compound  symmetry  case  functional  result  measured
LaPtSi2  Cmcm  -  LDA  density of electronic states g(E) within roughly 0.2 eV on either side of the Fermi level 0.493 states/eV per atom  -
Ca3Cd4In2  C2/m  on the lattice of Ca3Ag4In2  vdW-DF  density of electronic states g(E) within roughly 0.2 eV on either side of the Fermi level 0.410 states/eV per atom  -
BaMgCu  P4/nmm  -  HSE06  density of electronic states g(E) within roughly 0.2 eV on either side of the Fermi level 0.616 states/eV per atom  -
LaVGeN  P4/nmm  -  vdW-DF3-opt2  density of electronic states g(E) within roughly 0.2 eV on either side of the Fermi level 0.447 states/eV per atom  -
TaZr3Co4  Pmmm  -  SCAN  density of electronic states g(E) within roughly 0.2 eV on either side of the Fermi level 0.640 states/eV per atom; spin polarization near the Fermi level 54.98 %; largest single-site spin moment (m_max) 1.532 μB  -
tetragonal monostrontium ruthenate  I4/mcm  -  PBEsol  density of electronic states g(E) within roughly 0.2 eV on either side of the Fermi level 0.529 states/eV per atom; spin polarization near the Fermi level -20.11 %; largest single-site spin moment (m_max) 0.867 μB  SrRuO3 (Pnma): ordered moment 1.4 μB (for Ru, neutron powder diffraction)
BaCuSi  P63/mmc  -  HSE12  density of electronic states g(E) within roughly 0.2 eV on either side of the Fermi level 0.405 states/eV per atom  -
Fe4PtPd  F-43m  -  LDA  density of electronic states g(E) within roughly 0.2 eV on either side of the Fermi level 0.795 states/eV per atom; spin polarization near the Fermi level -4.32 %; largest single-site spin moment (m_max) 2.171 μB  -
TiSe2  R-3m  at 2 GPa  r²SCAN+D3(BJ)  density of electronic states g(E) within roughly 0.2 eV on either side of the Fermi level 0.233 states/eV per atom; avg. Fermi velocity vF 3.684 10⁵ m/s  -
AgMnF3  Pm-3m  -  MGGAC  density of electronic states g(E) within roughly 0.2 eV on either side of the Fermi level 0.176 states/eV per atom; spin polarization near the Fermi level 76.96 %; largest single-site spin moment (m_max) 4.552 μB  -
ZrSnPtSe6  P3m1  +1% biaxial strain in the (0001) plane  rVV10  density of electronic states g(E) within roughly 0.2 eV on either side of the Fermi level 0.155 states/eV per atom; strain energy 1.915 meV per atom; avg. in-plane stress (+ = tension) 1.214 GPa  -
fluorite-type PtSn2  Fm-3m  +4.5% shear strain between [110] and [001]  r2SCAN  density of electronic states g(E) within roughly 0.2 eV on either side of the Fermi level 0.323 states/eV per atom; avg. Fermi velocity vF 8.986 10⁵ m/s; strain energy 3.756 meV per atom; shearing stress 1.216 GPa  -
Zr2PtIr3Si4  P-4m2  -  PBEsol  density of electronic states g(E) within roughly 0.2 eV on either side of the Fermi level 0.357 states/eV per atom; isotropic shear modulus μ (Hill approximation) 62.71 GPa; polycrystalline Young's modulus (Hill) 171.8 GPa; second-order elastic constant C11 277.4 GPa; second-order elastic constant C12 171.8 GPa; second-order elastic constant C13 201.8 GPa  -
B2 TiIr  -  -  vdW-DF3-opt1  density of electronic states g(E) within roughly 0.2 eV on either side of the Fermi level 1.541 states/eV per atom; avg. Fermi velocity vF 3.480 10⁵ m/s  -
Hf3Pt2NiAl3  P-62m  +2.4% uniaxial strain along [0001]  r2SCAN  density of electronic states g(E) within roughly 0.2 eV on either side of the Fermi level 0.356 states/eV per atom  -
CaScZn2Ge2  P-3m1  on the lattice of CaScCu2Ge2  r2SCAN  density of electronic states g(E) within roughly 0.2 eV on either side of the Fermi level 0.339 states/eV per atom  -